At the HSEsol level, SrMnCO2 [#47] (+2% strain applied along the [100] axis) shows a largest spin moment on one atom of 2.981 μB.
At the rev-vdW-DF2 level, MnTiO2Br2 [#25] (+2% biaxial strain parallel to (001), zero out-of-plane strain) shows a largest spin moment on one atom of 4.308 μB, an energy relative to the unstrained cell of 7.702 meV/atom and a mean in-plane stress, positive in tension of 3.348 GPa.
According to r2SCAN+D3(BJ), VPtSe2Te2 [#6] has a largest spin moment on one atom of 1.363 μB.
At the AM05+U level, CaEuTi2O6 [#121] shows a largest spin moment on one atom of 6.695 μB.
According to DFT-PBEsol, KCrS2 [#166] ((0001) biaxial strain, ε = -2.4%) has a largest spin moment on one atom of 2.709 μB, an energy relative to the unstrained cell of 10.40 meV/atom and a mean in-plane stress, positive in tension of -3.413 GPa. Experimentally, unstrained KCrS2 (R-3m) has an ordered moment of 3.04 μB (powder, for Cr, neutron diffraction).
According to DFT-PBE, K2MnPI [#46] ((100) biaxial strain, ε = +2%) (remark: not the ground state) has a largest spin moment on one atom of 3.971 μB, an energy relative to the unstrained cell of 2.705 meV/atom and a mean in-plane stress, positive in tension of 0.602 GPa.
At the PBE+U level, Rb3Fe2F9 [#194] shows a largest spin moment on one atom of 4.390 μB.
According to DFT (LDA), ZnNiO2 [#166] has a largest spin moment on one atom of 1.472 μB.
At the DFT (LDA) level, AgCrSe2 [#160] (collinear AFM, moments changing sign from one (10-11) plane to the next) shows a largest spin moment on one atom of 2.949 μB. When AgCrSe2 (R3m) is measured, the ordered moment is 2.53 μB (for Cr, at 1.5 K, by neutron diffraction, on a powder).
According to LDA+U, CdNiCl4 [#12] (+2.4% strain applied along the [010] axis) has a largest spin moment on one atom of 1.680 μB.
According to DFT-PBEsol, CrTaO4 [Cmmm] (-1% biaxial strain in the (001) plane) has a largest spin moment on one atom of 2.656 μB.
According to DFT-r2SCAN, CsKCo2F8 [#129] has a largest spin moment on one atom of 3.190 μB.
According to PBE+U, LuNiO3 [Pnma] has a largest spin moment on one atom of 1.330 μB. In experiments on LuNiO3 (Pnma), the ordered moment is 1.4 μB (for Ni, the larger of two Ni sites' moments, at 2 K, by neutron diffraction, on a powder).
At the DFT-r2SCAN level, Zn2CrAs2O9 [#1] shows a largest spin moment on one atom of 2.070 μB.
At the PBE+U level, Cr5Ag7O12 [#5] shows a largest spin moment on one atom of 3.060 μB.
According to DFT-PBE, CeZn5 [#191] has a largest spin moment on one atom of 1.019 μB.
At the DFT-PBE level, LiMn6P4 [#166] shows a largest spin moment on one atom of 1.880 μB.
At the revTPSS level, MnSbO3 [#160] ((0001) biaxial strain, ε = -3%) shows a largest spin moment on one atom of 3.633 μB.
At the PBE+U level, MgFe5O8 [#44] shows a largest spin moment on one atom of 4.300 μB.
At the DFT-r2SCAN level, Y4Cr3O12 [R-3] shows a largest spin moment on one atom of 2.130 μB.
According to RPBE, MnGeO3 [#161] ((0001) biaxial strain, ε = -2.4%) has a largest spin moment on one atom of 4.388 μB. When unstrained MnGeO3 (orthorhombic, Pbca) is measured, the ordered moment is 4.37 μB (for Mn, 1.1 K, Mn I site).
According to DFT-r2SCAN, Fe2PdZn [#123] (remark: not the ground state) has a largest spin moment on one atom of 3.067 μB.
At the DFT-PBEsol level, CaCo4O8 [#166] (+1% strain applied along the [0001] axis) shows a largest spin moment on one atom of 0.415 μB, an energy relative to the unstrained cell of 0.332 meV/atom and a uniaxial stress, positive in tension of 1.058 GPa.
According to DFT-PBEsol, perovskite KNiF3 has a largest spin moment on one atom of 1.565 μB. In experiments on it, the ordered moment is 2.2 μB (perovskite, for Ni).
At the DFT-HSE06 level, VO2 [#225] shows a largest spin moment on one atom of 1.046 μB.
According to DFT-r2SCAN, Li2FeSi2O6 [C2/c] has a largest spin moment on one atom of 3.610 μB.
At the DFT-PBEsol level, PbCaFeBiO6 [#216] shows a largest spin moment on one atom of 2.395 μB.
According to DFT-PBEsol, Na2NiCl4 [#141] (+4.5% biaxial strain parallel to (001), zero out-of-plane strain) has a largest spin moment on one atom of 1.445 μB, an energy relative to the unstrained cell of 17.15 meV/atom and a mean in-plane stress, positive in tension of 2.317 GPa.
At the DFT-r2SCAN level, an atomically thin sheet of MnFeP2Se6 shows a largest spin moment on one atom of 4.409 μB.
At the DFT (LDA) level, MnZnS2 [#8] shows a largest spin moment on one atom of 4.302 μB.
At the DFT-r2SCAN level, an atomically thin sheet of ZrVSe2Te2 (remark: doubtful) shows a largest spin moment on one atom of 1.679 μB.
At the DFT-HSE06 level, NiNb2O6 [#2] shows a largest spin moment on one atom of 1.686 μB.